Computed values

HfZrGe2O8 (I-4) | BLYP (remark: doubtful: it includes the strain energy of another functional's geometry) | energy of formation -2.52 eV per atom
K2MgZnF6 (Fm-3m), Tl replacing Mg, 14.3% Tl | WC | calculated widest gap near the Fermi level 3.121 eV | calculated gap between filled and empty levels 0.202 eV
In2SiGeO7 (Cm) | PBE | highest zone-centre vibration of the computed cell 1041 cm⁻¹ | energy of mixing from In2Ge2O7 and In2Si2O7 in the C2/m structure 4.866 meV/atom
Pb7S6Se (1 0 0) surface (C2/m), 8.6 Å film | PBE | surface energy 0.36 J/m²
anatase-type ZrO2 (I41/amd), (001) surface, 8.0 Å film | PET-OMAD-S (machine-learned potential) | surface energy 1.21 J/m² [lab value: ZrO2 (monoclinic, P21/c): mean surface energy = 1.9 J/m² (surface enthalpy, derived from calorimetric data)]
ZrPCl (P3m1), two-dimensional crystal, 3 layers | HSE06@PBE | calculated smallest direct gap 1.422 eV
SnSi2Ge3 (P3m1), neutral Si antisite on the Sn site (site 1 of 2), 36-atom cell, from the pure elements | PBE | defect formation energy -0.29 eV
α-Ga2O3 (R-3c), (0001) surface, 6.8 Å film | PBE | mean distance to the nearest neighbour 1.887 Å | distance between the film's outermost nuclei 4.560 Å | shortest distance between two atoms 1.798 Å
In3Ga3As2P4 (Cm) | PBEsol | energy of formation -0.25 eV per atom
GeSb2Te4 (R-3m), neutral Sb monovacancy, 28-atom cell, from the pure elements | r2SCAN | defect formation energy 0.37 eV
VMnB2 (0 1 0) surface (Amm2), 4.5 Å film | LDA (remark: doubtful: it includes the strain energy of another functional's geometry) | surface energy 4.42 J/m²
IrNiSi2 (Pmc21), (010) surface, 12.0 Å film | PBE | density of states within about 0.2 eV of the Fermi level 0.359 states/eV per atom
MgYAg (P31m), Zr replacing Y, 1 in 9 | vdW-DF2 (remark: doubtful: it includes the strain energy of another functional's geometry) | substitution energy 1.09 eV
GaAlNAs (11-20) surface (R3m), 7.1 Å film | r²SCAN+D3(BJ) | electron affinity 4.45 eV
InAl3N3P (Cm), neutral N interstitial, 24-atom cell | r2SCAN (remark: doubtful) | density of states within about 0.4 eV of the Fermi level 0.058 states/eV per atom
HfTaNbC3 (0 1 0) surface (Imm2), 11.2 Å film | r2SCAN | surface energy 1.74 J/m²
c-BAs (1 1 0) surface, 15.2 Å film | PBE | electron affinity 4.72 eV
Si3C (11-20) surface (R3m), 8.2 Å film | PBEsol | work function 4.68 eV
W2Mo2Te5Se3, two-dimensional crystal | PBEsol | energy of formation -0.33 eV per atom
MgZnO2 (P3m1), (11-20) surface, 4.9 Å film | HSE06@PBE | calculated smallest direct gap 3.872 eV [lab value: MgZnO2 (alloy, P63mc): band gap = 4.5 eV (film)]
WMo2C3 (P-6m2), Hf replacing W, 1 in 4 | LDA | density of states within about 0.4 eV of the Fermi level 0.287 states/eV per atom
NbW2MoS8 (P3m1), neutral S monovacancy (site 5 of 8), 36-atom cell | rev-vdW-DF2 | density of states within about 0.4 eV of the Fermi level 0.255 states/eV per atom
delta-WN (11-20) surface (P-6m2), 5.7 Å film | PBEsol | surface energy 2.02 J/m²
VMoCo2Si2 (1 0 0) surface (Pmn2_1), 5.3 Å film | PBEsol | mean distance to the nearest neighbour 2.296 Å | distance between the film's outermost nuclei 4.109 Å | shortest distance between two atoms 2.182 Å
NiSi, (001) thin film, about 11 Å thick, with Pt for the outermost Ni | PBEsol | density of states within about 0.2 eV of the Fermi level 0.402 states/eV per atom
Ta4WC5 (Immm) | PBEsol | lattice constant a 3.127 Å | lattice constant b 4.417 Å | lattice constant c 15.65 Å | density 14.87 g/cm³ | mean distance to the nearest neighbour 2.205 Å | shortest distance between two atoms 2.198 Å
Rh5Ga2As (Pbam), neutral Rh antisite on the Ga site, 32-atom cell, from the pure elements | SevenNet-0 (machine-learned potential) | defect formation energy 1.86 eV
TiWC (P3m1) | PET-MAD-S 1.6 (machine-learned potential) (remark: without LO-TO splitting) | top optical phonon 671 cm⁻¹
BN (F-43m), (110) surface, 7.7 Å film | r2SCAN | electron affinity 3.76 eV [lab value: BN (cubic, F-43m): electron affinity = -0.3 eV]
WO2 (P2_1/c) | PBE | density 11.65 g/cm³ | mean distance to the nearest neighbour 2.044 Å | lattice constant a 4.854 Å | lattice constant b 4.566 Å | lattice constant c 5.761 Å | β of the conventional cell 105.5 ° [lab value: density = 11.05 g/cm³, a = 5.575, b = 4.9, c = 5.663 Å (polycrystal, powder X-ray diffraction, on the paper's own axes)]
CdZn4S5 (R3m) | PBE | calculated smallest direct gap 1.872 eV [lab value: CdZn4S5 (alloy, F-43m): band gap = 3.25 eV (film, 190 nm, optical absorption)]
LiZn, (111) film, about 14 Å thick, with Cd for the outermost Zn | LDA (VWN) | calculated band gap 0.00 eV